DFT results

Compound, Symmetry, System, Method, Remark, Result, experiment
NiCoFe5, "R3m, rhombohedral", +4.5% equibiaxial strain in (10-10), MACE-MPA-0 (machine-learned potential), "doubtful: the cells may differ in a second way, such as a distortion that only some of them made, so their differences needn't come from the stated change", "energy relative to the unstrained cell -42.60 meV/atom; mean in-plane stress, positive in tension -1.935 GPa", -
B2 uranium monobismuthide, -, -, rVV10, -, formation energy -0.02 eV/atom, UBi (Fm-3m): formation enthalpy = -73.6 kJ/mol (298 K)
CSe2 (carbon diselenide), "Pnma, orthorhombic", -, r²SCAN+rVV10, -, volume 28.6 Å³/atom, -
CuPdPt2Mg4, "R-3m, rhombohedral", -, PET-OMat-S (machine-learned potential), -, shear modulus (Hill average) 23.92 GPa; Young's modulus (Hill average) 66.45 GPa; elastic constant C11 166.9 GPa; elastic constant C12 76.41 GPa; elastic constant C13 55.32 GPa; elastic constant C33 188.3 GPa, -
YTaO4 (yttrium tantalate), "Cmc21, orthorhombic", +3% [001] uniaxial strain, HSE06+BSE, -, binding energy of the lowest direct exciton 0.489 eV; energy of the lowest bright exciton 4.783 eV; refractive index at 589 nm with excitons 2.202, -
AlGa2P3, "Cm, monoclinic", -, PBEsol+D3(BJ), -, hole mass (harmonic mean over directions) 0.304 m_e, -
CuSrCa2O4, "Cmmm, orthorhombic", -, SevenNet-l3i5 (machine-learned potential), -, formation energy -1.98 eV/atom, -
BiIrLaO6, "P-31c, trigonal", -, SevenNet-l3i5 (machine-learned potential), without LO-TO splitting, highest zone-center phonon 620 cm-1, -
C7H11NO4, "P21, monoclinic", at 2 GPa, LDA, doubtful, electron effective mass 3.55 m_e, -
Sn4AtI7, "Cm, monoclinic", in the Pb4AtI7 lattice, r²SCAN+rVV10, -, calculated smallest direct gap 1.947 eV, -
Au2Mg2Ba, "I4/mmm, tetragonal", +1.5% [001] uniaxial strain, HSE06, -, density of states within about 0.2 eV of the Fermi level 0.365 states/eV per atom, -
C3H7PO2, P-1, -, DD-PBE0, -, calculated smallest direct gap 7.912 eV, -
Ti5W3CN3, Imm2, at 8 GPa, MGGAC, -, density of states within about 0.4 eV of the Fermi level 0.562 states/eV per atom, -
WMo3S6Se2, Imm2, -, r²SCAN+D3(BJ), -, hole mass (harmonic mean over directions) 0.759 m_e, -
In2Ni3Te2, "C2/m, monoclinic", +1.5% equibiaxial strain in (100), r2SCAN, -, volume 19.7 Å³/atom, -
InGa2TeSe2, -, "sheet, +1% uniaxial strain in its plane, at right angles to a shortest lattice vector", LDA, -, electron effective mass 0.15 m_e, -
CsMnOSe, P4/nmm, -, PBEsol, not the ground state, magnetic moment 1.00 μB/atom, -
Ba3SiCl2, Immm, -, PBEsol, -, formation energy -1.48 eV/atom, -
Au2PdNi3Ta2, "Ibam, orthorhombic", "ordered, space group Ibam, 25% unlike pairs", HSE06, -, calculated band gap 0.00 eV, -
wurtzite ZnTe, P63mc, +1.5% biaxial strain in the (11-20) plane, TASK, -, hole mass (harmonic mean over directions) 0.339 m_e, "unstrained ZnTe (zincblende, F-43m): hole mass = 0.65 m_e"
Cr2Se2ClI, Pmm2, +2% biaxial strain in the (001) plane, rev-vdW-DF2, -, calculated band gap 0.00 eV, -
Tl2BaSe2O8, "R-3m, rhombohedral", -, DD-r²SCANH, -, calculated smallest direct gap 7.054 eV, -
GaCdZn2Rh8Sc4, "I4/mmm, tetragonal", -, PBEsol, -, volume 15.0 Å³/atom, -
AlInPAs, "R3m, rhombohedral", -, PBEsol+D3(BJ), -, volume 23.5 Å³/atom, -
Ru2N, "I41/amd, tetragonal", -, r²SCAN+rVV10, -, density of states within about 0.2 eV of the Fermi level 1.176 states/eV per atom, -
Nb3HfC2P2, "P3m1, trigonal", in the TiNb3C2P2 lattice, HSE06, -, density of states within about 0.2 eV of the Fermi level 0.203 states/eV per atom, -
Au2Co2Ti3Hf, "Cm, monoclinic", at 15 GPa, r2SCAN, -, density of states within about 0.4 eV of the Fermi level 0.740 states/eV per atom, -
RbFeO6I, P312, at 5 GPa, r2SCAN, -, lattice constant a 4.969 Å; lattice constant c 6.008 Å; density 4.707 g/cm³; mean distance to the nearest neighbour 1.966 Å, -
Ga3InPSb3, "Amm2, orthorhombic", -, r2SCAN, -, longest distance from Sb to its first shell of neighbours 2.812 Å, -
C16H10O4S10, P-1, at 2 GPa, rev-vdW-DF2, doubtful: the cell isn't fully relaxed, volume 11.9 Å³/atom, "C16H10O4S10 (P-1) at ambient pressure: volume = 13.41 Å³/atom (110 K, diffraction)"
SnNi3, "P63/mmc, hexagonal", +1% [0001] uniaxial strain, PBEsol, -, volume 12.5 Å³/atom, unstrained SnNi3 (P63/mmc): volume = 12.89 Å³/atom (diffraction)
Ti3S2Se2Te2, P3m1, -, HSE06+D3(BJ), -, calculated band gap 0.00 eV, -